Computed values

C8H7BrO2 (P-1), +2% biaxial strain in the (001) plane
functional: PET-OMAD-S+D3(BJ) (machine-learned potential)
volume per atom: 10.3 Å^3/atom
experiment: unstrained C8H7BrO2 (P-1): volume 10.70 Å³/atom (173 K, diffraction)

MgTcF₆ (R3̄), pressurized to 20 GPa
functional: r2SCAN meta-GGA
remark: doubtful: two programs disagree under PBEsol
volume per atom: 9.8 Å^3/atom

ordered Na₀.₅Li₀.₅BaNb₂O₆ (I4/mmm), pressurized to 3 GPa
functional: r2SCAN meta-GGA
volume per atom: 12.7 Å^3/atom

Hf₃GeO (Cmcm), under uniaxial strain of +2.4% in the [100] direction
functional: PET-OMAD-S (machine-learned potential)
volume per atom: 15.9 Å^3/atom

C14H14Cl2HgN2O (P-1), at 3 GPa
functional: r2SCAN+D3(BJ)
remark: doubtful: the cell isn't fully relaxed
volume per atom: 9.4 Å^3/atom
experiment: C14H14Cl2HgN2O (P-1) at ambient pressure: volume 11.55 Å³/atom (293 K, diffraction)

SrCd₂Sn₂ (P2₁/m)
functional: r2SCAN meta-GGA
volume per atom: 28.3 Å^3/atom

Sc4RuCo (P4/mmm), +1.5% biaxial strain in the (001) plane
functional: DFT (PBEsol)
volume per atom: 19.0 Å^3/atom

hexagonal LiO (P63/mmc)
functional: r2SCAN meta-GGA
volume per atom: 7.9 Å^3/atom
experiment: volume 8.47 Å³/atom (diffraction)

Y5ScPt3Pd3 (Imm2)
functional: r2SCAN meta-GGA
volume per atom: 20.7 Å^3/atom

Hf₅Mn₄Cu (P4/mmm), under uniaxial strain of +2.4% in the [110] direction
functional: DFT (PBEsol)
volume per atom: 15.6 Å^3/atom

BaSnS₃ (Pm3̄m), pressurized to 12 GPa
functional: SevenNet-0 (machine-learned potential)
volume per atom: 22.7 Å^3/atom

Fe₂Ga₃ (P3̄m1)
functional: r2SCAN meta-GGA
volume per atom: 14.8 Å^3/atom